First-principles data

Ge6Se5Te [No. 12]
functional: DFT-HSE06
calculated VBM–CBM gap: 0.26 eV

Fe2Pt5Zn intermetallic [No. 139], non-spin-polarized
functional: DFT-HSE06
calculated VBM–CBM gap: 0.00 eV

Fe3PtNi4 intermetallic [No. 47], [100] axis strained by +1%, remaining dimensions unchanged
functional: DFT-PBEsol
calculated VBM–CBM gap: 0.00 eV

ordered Mg0.25Hg0.75Se0.25Te0.75 [No. 156]
functional: DFT (LDA)
calculated VBM–CBM gap: 0.00 eV

Co3PtSe4S4 [No. 12], same cell size and shape as Co3NiSe4S4
functional: DFT-HSE06
calculated VBM–CBM gap: 0.00 eV

ScVFe2C (scandium vanadium iron carbide) [No. 123]
functional: DFT-HSE06
calculated VBM–CBM gap: 0.00 eV

Ca3CePd4 intermetallic [No. 123]
functional: SOGGA
calculated VBM–CBM gap: 0.00 eV

Fe13Ge3 [Pm-3m], -1.5% uniaxial strain along [111]
functional: DFT-PBEsol
calculated VBM–CBM gap: 0.00 eV

HfCrRuAl intermetallic [No. 216], +2.4% biaxial strain parallel to (111)
functional: r²SCANh
calculated VBM–CBM gap: 0.34 eV

Hf8NiPd intermetallic [No. 123], ε_[110] = +2%, uniaxial
functional: DFT-PBEsol
calculated VBM–CBM gap: 0.00 eV

CuAl3P2Te2 [No. 115]
functional: DFT-r2SCAN
calculated VBM–CBM gap: 0.84 eV

RuRhCo2Al4 [I4/mmm], +0.75% biaxial strain in the (001) plane
functional: DFT-HSE06
calculated VBM–CBM gap: 0.00 eV

CdTe (cadmium telluride) [No. 136], under +3.38% shear between [001] and [110]
functional: DD-RSH-CAM
calculated VBM–CBM gap: 1.66 eV
measured: unstrained CdTe (phase not stated): band gap 1.44 eV (298 K, one of two phases listed, phase not identified)

In5GaP6 [P3m1], -1% biaxial strain in the (0001) plane
functional: WC
calculated VBM–CBM gap: 0.44 eV

K2TeI6 [No. 87], same cell size and shape as K2TeAt6
functional: DFT (LDA)
calculated VBM–CBM gap: 1.66 eV
measured: unstrained K2TeI6 (P21/c): optical gap 1.38 eV (optical)

TaSn2Pt2Se10 (tantalum tin platinum selenide) [No. 164], [1-100] axis strained by +1.6%, remaining dimensions unchanged
functional: HSE06+D3(BJ)
calculated VBM–CBM gap: 0.00 eV